Computed values

With PBEsol+U, we obtain for LiScO2 in R-3m (remark: doubtful) a hole mass (harmonic mean over directions) of 1.130 m_e.
Calculations on HfNbCSn in P-3m1 with PET-OMAD-S (machine-learned potential) yield a bulk modulus of 143 GPa.
With WC, we obtain for AgCu2PTe4 in I-42m a volume of 27 Å³/atom.
Calculations on MnZn3Te2Se2 in Cmm2 with r2SCAN (remark: not the ground state; without LO-TO splitting) yield a highest zone-center phonon frequency of 239 cm-1.
With HSE06+D3, we obtain for C6H6N2O4Se in Cc a volume of 11 Å³/atom.
With PBEsol, we obtain for a sheet of CdSnSeTe (-1% biaxial strain in its plane) (remark: doubtful: the smearing may have much effect on the result; without LO-TO splitting) a highest zone-center phonon frequency of 173 cm-1.
With r2SCAN, we obtain for rutile RuO2 a lattice constant a of 4.483 Å, a lattice constant c of 3.113 Å, a density of 7.064 g/cm³ and a mean distance to the nearest neighbour of 1.936 Å. In experiments on it, a = 4.497, c = 3.105 Å (diffraction) and the density is 7.05 g/cm³ (tetragonal, 298 K).
With HSE06, we obtain for FeNiCu2 in I-4m2 (on the lattice of FePtCu2) a calculated band gap of 0.0 eV.
With PBEsol, we obtain for U2Ru3Al in P63/mmc a density of states within about 0.4 eV of the Fermi level of 1.656 states/eV per atom.
Calculations on SrSiF6 in R-3 with LDA yield a volume of 12 Å³/atom.
Calculations on C26H16Se2 in P21/c with r²SCAN0 yield a calculated band gap of 3.6 eV.
Calculations on famatinite-type In3GaAs4 in I-42m (-1.5% uniaxial strain along [001]) with r2SCAN yield an energy relative to the unstrained cell of 1.096 meV/atom and a uniaxial stress, positive in tension of -0.840 GPa.
Calculations on Co2PtNi8 in C2/m with PBEsol yield a net magnetic moment of 0.8 μB/atom.
With r²SCAN+D3(BJ), we obtain for C6H6BrN in P21/m (at 1.5 GPa) (remark: without LO-TO splitting) a highest zone-center phonon frequency of 3223 cm-1.
With rVV10, we obtain for CdZnO2 in Pmmm (at 8 GPa) a volume of 11 Å³/atom.
Calculations on C4O2Se4 in P21/c with HSE06+D3 yield a mean distance from the Se site to its 2 nearest neighbours of 1.901 Å.
With GAM, we obtain for Ca2IrGaO6 in C2/m (+1.5% biaxial strain in the (010) plane) a net magnetic moment of 0.2 μB/atom.
With HSE06, we obtain for AlGaWO6 in P-31c (remark: doubtful) a mean electron effective mass of 1.77 m_e.
Calculations on MnScSb2 in P-3m1 with PBEsol yield a net magnetic moment of 0.7 μB/atom.
With HSE06@PBE, we obtain for LaLuO3 in P3m1 (-0.8% biaxial strain in the (11-20) plane) a calculated smallest direct gap of 6.138 eV. As measured, unstrained LaLuO3 (perovskite, Pnma) has an optical gap of 5.6 eV.
With PBEsol, we obtain for Gd2Pt5Si2 in P4/mmm a transverse speed of sound in a polycrystal of 1.996 km/s and an elastic Debye temperature of 259.7 K.
With HSE06, we obtain for GaAl2BAs4 in Imm2 a calculated band gap of 0.0 eV.
With MN12-SX, we obtain for Zr3Au in P4/mmm a calculated band gap of 0.0 eV. As measured, Zr3Au (Pm-3n) has a band gap of 0 eV (a metal, no gap).
Calculations on anti-ThCr2Si2-type La2BiO2 with vdW-DF yield a formation energy of -2.8 eV/atom.